compound	symmetry	case	functional	result	observed
CuZn4O5	No. 160	-	MACE-MPA-0 (machine-learned potential)	wavenumber of the lowest-lying optical phonon at the Brillouin zone centre (negative if imaginary) 46.13 cm^-1	-
CuAl3	C2/m	-	MACE-MPA-0 (machine-learned potential)	wavenumber of the lowest-lying optical phonon at the Brillouin zone centre (negative if imaginary) 77.57 cm^-1	-
rock-salt sodium fluoride	No. 225	+1% biaxial strain in the (111) plane	PBE	wavenumber of the lowest-lying optical phonon at the Brillouin zone centre (negative if imaginary) 219.9 cm^-1; average ε_∞ 1.849; direction-averaged n(0) 1.360; birefringence (n_e − n_o) 0.000	unstrained NaF (Fm-3m): electronic permittivity 1.7 (from n squared), refractive index 1.33 (average index)
hexagonal lanthana	-	+3% biaxial strain in the (0001) plane, other dimensions held	revPBE	wavenumber of the lowest-lying optical phonon at the Brillouin zone centre (negative if imaginary) 85.26 cm^-1; average ε_∞ 4.714; direction-averaged n(0) 2.171; birefringence (n_e − n_o) -0.013	unstrained La2O3 (P-3m1): electronic permittivity 4 (refractive index squared), refractive index 1.89 (at 2000 nm)
cubic barium zirconate	-	+0.75% biaxial strain in the (001) plane	LDA	wavenumber of the lowest-lying optical phonon at the Brillouin zone centre (negative if imaginary) 96.07 cm^-1; average ε_∞ 4.930	unstrained BaZrO3 (Pm-3m): electronic permittivity 4
Li2Ag4PtNi	R-3m	-	PET-OMat-S (machine-learned potential)	wavenumber of the lowest-lying optical phonon at the Brillouin zone centre (negative if imaginary) 55.03 cm^-1	-
Nb2O5 (niobium(V) oxide)	No. 59	-	PBEsol	wavenumber of the lowest-lying optical phonon at the Brillouin zone centre (negative if imaginary) 37.40 cm^-1	-
Ba2CuS3	No. 174	-	SevenNet-l3i5 (machine-learned potential)	wavenumber of the lowest-lying optical phonon at the Brillouin zone centre (negative if imaginary) 32.03 cm^-1	-
ordered AlP0.25Sb0.75	No. 25	+2% biaxial strain in the (001) plane, other dimensions held	MACE-MPA-0+D3(BJ) (machine-learned potential)	wavenumber of the lowest-lying optical phonon at the Brillouin zone centre (negative if imaginary) 63.09 cm^-1	-
ordered Sn0.5Si0.5O2	No. 216	-	PBE	wavenumber of the lowest-lying optical phonon at the Brillouin zone centre (negative if imaginary) -121.1 cm^-1; average ε_∞ 2.247; direction-averaged n(0) 1.499; birefringence (n_e − n_o) 0.000	-
rhombohedral tungsten disulfide	-	+1.6% uniaxial strain along [11-20]	PBE+D3(BJ)	wavenumber of the lowest-lying optical phonon at the Brillouin zone centre (negative if imaginary) 293.1 cm^-1; average ε_∞ 11.90; direction-averaged n(0) 3.449	unstrained WS2 (3R, R3m): electronic permittivity 19 (in the basal plane, 298 K, derived from reflectance at 0.83 um); unstrained WS2 (P63/mmc): refractive index 3.75 (at 1550 nm, in the basal plane, spectroscopic ellipsometry)
NiCdZnO3	Imm2	-	MACE-MPA-0 (machine-learned potential)	wavenumber of the lowest-lying optical phonon at the Brillouin zone centre (negative if imaginary) 56.86 cm^-1	-
Sn2GeSiSe8	Cmm2	-	MACE-MPA-0 (machine-learned potential)	wavenumber of the lowest-lying optical phonon at the Brillouin zone centre (negative if imaginary) -74.51 cm^-1	-
Sr3SnTiO7	No. 107	-	MACE-MPA-0 (machine-learned potential)	wavenumber of the lowest-lying optical phonon at the Brillouin zone centre (negative if imaginary) -133.6 cm^-1	-
antifluorite Li2Se	Fm-3m	+1% biaxial strain in the (110) plane	PBE	wavenumber of the lowest-lying optical phonon at the Brillouin zone centre (negative if imaginary) 257.7 cm^-1; average ε_∞ 4.338; direction-averaged n(0) 2.083	-
3C-silicon carbide	-	+2% uniaxial strain along [001], other dimensions held	Tersoff (force field)	wavenumber of the lowest-lying optical phonon at the Brillouin zone centre (negative if imaginary) 941.5 cm^-1	-